DFT results

Within r²SCAN+rVV10, the (001) surface of epsilon-FeSi (space group P213) (15.6 Å film) (remark: doubtful) is found to have a work function φ of 4.65 eV. The (111) surface of Nb (space group Im-3m) (7.6 Å film) was studied in rev-vdW-DF2, where its work function φ equals 3.98 eV. In the lab, it shows a work function of 4.08 eV ((111) face). Ni₂GeSi (001) (space group No. 11) (17.0 Å thick) was studied in PBEsol, where its work function φ equals 4.51 eV. Co₄SiGe (010) (space group No. 11) (3.7 Å thick) was studied in LDA, where its work function φ equals 4.63 eV. D023 ZrAl₃ (100) (6.0 Å thick) was studied in PBEsol, where its work function φ equals 4.35 eV. As measured, ZrAl3 (phase not stated) has a work function of 3.31 eV (1400 K, approximate). A (0001) surface slab of TaGe₂ (≈11 Å thick, Ge → Al substitution at the outermost Ge sites) was studied in PBEsol, where its work function φ equals 4.20 eV. Within PBE, RuPd₂NiGe₂ (001) (space group No. 115) (19.5 Å thick) is found to have a work function φ of 4.64 eV. The (10-11) surface of NaIn2 (space group P6/mmm) (11.1 Å film) was studied in r²SCAN, where its work function φ equals 3.38 eV. Within r²SCAN, Ge₂Sb₂Te₅ (010) (space group No. 8) (9.0 Å thick) (remark: doubtful) is found to have a work function φ of 4.69 eV. In the lab, Ge2Sb2Te5 (metastable rock salt, Fm-3m) shows a work function of 5.1 eV (film, (111) face, laser photoemission). Within WC, the (111) surface of L12 AuAg3 (space group Pm-3m) (7.2 Å film) is found to have a work function φ of 4.81 eV. dhcp Al (0001) (16.5 Å thick) was studied in r²SCAN, where its work function φ equals 4.15 eV. When Al (fcc, Fm-3m) is measured, the work function is 4.08 eV. Within PBE, CoAl₅ (001) (space group No. 10) (6.5 Å thick) is found to have a work function φ of 4.13 eV. Within PBE+D3(BJ), a 2D sheet of HfVS₄ (space group No. 10) (thickness 1 layer) is found to have a work function φ of 5.84 eV. Within PBEsol, IrCu (110) (space group No. 123) (7.5 Å thick) is found to have a work function φ of 5.28 eV. HfTiVN₃ (11-20) (space group No. 156) (6.1 Å thick) was studied in r²SCAN+rVV10 (remark: doubtful), where its work function φ equals 3.31 eV. B1 ZrC (001) (11.8 Å thick) was studied in PBE, where its work function φ equals 4.08 eV. When ZrC (Fm-3m) is measured, the work function is 3.8 eV. A 2D sheet of TaW₃S₈ (space group No. 8) (2-layer) was studied in LDA, where its work function φ equals 5.94 eV. Within LDA+SOC, a 2D sheet of HfSTe (space group No. 156) (5-layer) (remark: doubtful) is found to have a work function φ of 5.07 eV. A 2D sheet of YCl (space group No. 166) (thickness 1 layer) was studied in r²SCAN+rVV10, where its work function φ equals 4.68 eV. ZrTaN₂ (010) (space group No. 12) (7.6 Å thick) was studied in PBEsol, where its work function φ equals 3.89 eV. Within PBE, Ta₂Nb₃CN₄ (110) (space group No. 139) (8.8 Å thick) is found to have a work function φ of 3.10 eV. Within WC, B2 NiMn (110) (12.2 Å thick) is found to have a work function φ of 4.50 eV. A (010) film of TiAl2 (about 12 Å thick, with Ru for the outermost Al) was studied in PBEsol, where its work function φ equals 4.42 eV. VCo₂Sn (110) (space group No. 225) (6.3 Å thick) was studied in PBEsol, where its work function φ equals 4.55 eV. C54 TiSi₂ (010) (6.1 Å thick) was studied in PBEsol, where its work function φ equals 4.74 eV. When TiSi2 (Fddd) is measured, the work function is 3.95 eV. Co₂CrSi Heusler alloy (110) (4.0 Å thick) was studied in BLYP, where its work function φ equals 3.98 eV. Within r²SCAN, a 2D sheet of MoSeTe (space group No. 160) (4-layer) (remark: doubtful) is found to have a work function φ of 5.61 eV. The (001) surface of Ag (space group Fm-3m) (18.2 Å film) was studied in PBEsol, where its work function φ equals 4.39 eV. In experiments on it, the work function is 4.64 eV (fcc, single crystal, (001) face). Within PBE, the (100) surface of Co3PdGe4 (space group C2/m) (17.3 Å film) is found to have a work function φ of 4.57 eV. A 2D sheet of Nb₂Te₃S was studied in r²SCAN, where its work function φ equals 5.30 eV. MoB₄ (110) (space group No. 71) (5.1 Å thick) was studied in PBE, where its work function φ equals 4.90 eV. Within PBE, CsCl-type AuZn (110) (6.7 Å thick) is found to have a work function φ of 4.64 eV.